Computed values

Task: estimate the DFT-PBEsol result for rock-salt HfN.
Answer: mass density 14.06 g/cm³, mean distance to the closest neighbouring atom 2.248 angstrom, unit-cell parameter a 4.497 angstrom and average Hf-site bond length (6 nearest neighbors) 2.248 angstrom
Experimentally, it has a density of 13840 kg/m³ and a = 4.52 Å (experimental value quoted from Structure Reports).

Q: What does DFT-PBEsol give for trigonal CrMoN₂ (P3m1, no. 156)?
A: The mass density is 6.737 g/cm³, the mean distance to the closest neighbouring atom is 1.872 angstrom, the unit-cell parameter a is 2.995 angstrom, the c is 5.584 angstrom and the average Cr-site bond length (4 nearest neighbors) is 1.834 angstrom.

Task: estimate the DFT-PBE result for trigonal Cd₃Mg₃S₄Se₂ (P3m1, no. 156).
Answer: mass density 3.734 g/cm³, mean distance to the closest neighbouring atom 2.527 angstrom, unit-cell parameter a 4.179 angstrom, c 20.47 angstrom and average Mg-site bond length (4 nearest neighbors) 2.529 angstrom

Task: estimate the DFT-PBE result for tetragonal Ca₃Ag₂ (P4/mbm, no. 127).
Answer: mass density 3.815 g/cm³, mean distance to the closest neighbouring atom 3.121 angstrom, unit-cell parameter a 8.173 angstrom, c 4.379 angstrom and average Ag-site bond length (9 nearest neighbors) 3.210 angstrom

Task: estimate the DFT-PBE result for monoclinic Ta₂N₂PI (Pc, no. 7).
Answer: mass density 7.293 g/cm³, mean distance to the closest neighbouring atom 2.247 angstrom, unit-cell parameter a 9.052 angstrom, b 5.234 angstrom, c 5.267 angstrom and interaxial angle β in the conventional cell 91.82 °

Q: What does PBE+D3(BJ) give for hexagonal ordered GaTe₀.₅Se₀.₅ (P6̄m2, no. 187) (P-6m2 order with 35% unlike pairs)?
A: The mass density is 5.301 g/cm³, the mean distance to the closest neighbouring atom is 2.513 angstrom, the unit-cell parameter a is 3.939 angstrom and the c is 32.27 angstrom.

Task: estimate the rev-vdW-DF2 result for In4Se3 (R-3m).
Answer: mass density 6.209 g/cm³, mean distance to the closest neighbouring atom 2.902 angstrom, unit-cell parameter a 4.138 angstrom, c 37.67 angstrom and average In-site bond length (6 nearest neighbors) 3.016 angstrom

Task: estimate the rev-vdW-DF2 result for trigonal MgGe₂SnTe₅ (P3m1, no. 156).
Answer: mass density 6.002 g/cm³, mean distance to the closest neighbouring atom 2.935 angstrom, unit-cell parameter a 4.257 angstrom, c 16.32 angstrom and average Mg-site bond length (6 nearest neighbors) 2.957 angstrom

Task: estimate the DFT-PBE result for HfSi4Ge5 (I-4m2).
Answer: mass density 4.665 g/cm³, mean distance to the closest neighbouring atom 2.450 angstrom, unit-cell parameter a 3.985 angstrom, c 29.33 angstrom and average Hf-site bond length (4 nearest neighbors) 2.657 angstrom

Task: estimate the DFT-PBEsol result for C15 ZrCr2 (Fd-3m).
Answer: mass density 7.405 g/cm³, mean distance to the closest neighbouring atom 2.635 angstrom, unit-cell parameter a 7.049 angstrom and average Cr-site bond length (6 nearest neighbors) 2.492 angstrom
When it is measured, a = 7.193 Å (MgCu2 type). When ZrCr2 (phase not stated) is measured, the density is 6.8 g/cm³.

Q: What does DFT-PBEsol give for orthorhombic CuAuSn₈ (C222, no. 21)?
A: The mass density is 8.341 g/cm³, the mean distance to the closest neighbouring atom is 2.773 angstrom, the unit-cell parameter a is 6.433 angstrom, the b is 11.61 angstrom, the c is 6.450 angstrom and the average Cu-site bond length (8 nearest neighbors) is 2.765 angstrom.

Task: estimate the PBE+D3(BJ) result for tetragonal MnI₂ (P4/mmm, no. 123) (remark: not the ground state).
Answer: mass density 4.050 g/cm³, mean distance to the closest neighbouring atom 2.727 angstrom, unit-cell parameter a 5.455 angstrom and average Mn-site bond length (4 nearest neighbors) 2.727 angstrom
Experiment gives MnI2 (P-3m1) a density of 5.01 g/cm³.

Q: What does DFT-PBE give for monoclinic ZnGaS₂Cl (P2/m, no. 10)?
A: The mass density is 3.665 g/cm³, the mean distance to the closest neighbouring atom is 2.408 angstrom, the unit-cell parameter a is 4.148 angstrom, the b is 3.515 angstrom, the c is 7.414 angstrom and the interaxial angle β in the conventional cell is 100.4 °.

Task: estimate the DFT-PBEsol result for cubic NaCsGeH₆ (F4̄3m, no. 216).
Answer: mass density 2.841 g/cm³, mean distance to the closest neighbouring atom 1.916 angstrom, unit-cell parameter a 8.186 angstrom and mean distance between the H site and its first-shell neighbors 1.706 angstrom

Task: estimate the DFT (r2SCAN) result for hexagonal MgS (P6₃mc, no. 186).
Answer: mass density 2.063 g/cm³, mean distance to the closest neighbouring atom 2.450 angstrom, unit-cell parameter a 4.015 angstrom, c 13.00 angstrom and average Mg-site bond length (4 nearest neighbors) 2.452 angstrom
Experimentally, MgS (cubic, Fm-3m) has a density of 2.68 g/cm³ (298 K).

Task: estimate the DFT-PBE result for Ta8C3N5 (Pmmm) (Pmmm order with 54% unlike pairs).
Answer: mass density 14.68 g/cm³, mean distance to the closest neighbouring atom 2.202 angstrom, unit-cell parameter a 3.132 angstrom, b 4.442 angstrom and c 12.63 angstrom